Calculated properties

- CsAlS2 (C2/c, #15), under uniaxial strain of -1.5% in the [010] direction: DFT (r2SCAN) average volume per atom 31 Å^3/atom
- AlGaP2Te4Se4 (P1, #1), under uniaxial strain of +0.5% in the [100] direction: DFT (PBEsol) average volume per atom 28 Å^3/atom
- Pt3Cu2 (R-3m): MEAM (force field) average volume per atom 14 Å^3/atom
- YCd3 (Cmcm, #63), at p = 2 GPa: DFT (LDA) average volume per atom 22 Å^3/atom [lab value: YCd3 (Cmcm) at ambient pressure: volume = 23.13 Å³/atom (diffraction)]
- Sc4RuPd2Zn (R-3m): r2SCAN+rVV10 average volume per atom 17 Å^3/atom
- RuAuCu4 (Pmmm, #47): DFT (r2SCAN) average volume per atom 13 Å^3/atom
- CoIn2 (Cmc21, #36), at p = 7.5 GPa: PET-OMAD-S (machine-learned potential) average volume per atom 18 Å^3/atom [lab value: CoIn2 (Fddd) at ambient pressure: volume = 18.46 Å³/atom (diffraction)]
- TiTe3 (P4/mmm): DFT (PBEsol) average volume per atom 27 Å^3/atom
- Li3AuTe2 (I4132, #214): DFT (r2SCAN) average volume per atom 23 Å^3/atom
- Cd2Hg3S2Se3 (Cm), -3.6% biaxial strain in the (100) plane: Stillinger-Weber (force field) average volume per atom 26 Å^3/atom
- Cd2ZnC10N4O8H14Cl4 (P-1): BEEF-vdW average volume per atom 13 Å^3/atom
- MoSn2 (P6222, #180): DFT (PBEsol) average volume per atom 20 Å^3/atom
- C8H14O4 (P1), +0.5% biaxial strain in the (010) plane: r2SCAN+D3(BJ) average volume per atom 8 Å^3/atom [lab value: unstrained C8H14O4 (P1): volume = 8.53 Å³/atom (296 K, diffraction)]
- TaSbRh6 (P4/mmm), -2.4% uniaxial strain along [110]: MACE-MPA-0 (machine-learned potential) average volume per atom 15 Å^3/atom
- SrAg2Sn2 (P4/nmm, #129): DFT (PBEsol) average volume per atom 25 Å^3/atom [lab value: SrAg2Sn2 (I4/mmm): volume = 25.58 Å³/atom (diffraction)]
- Ti2Sn (P63/mmc, #194), (10-10) plane strained biaxially by +1.2%: DFT (LDA) average volume per atom 17 Å^3/atom [lab value: unstrained Ti2Sn (P63/mmc): volume = 17.81 Å³/atom (diffraction)]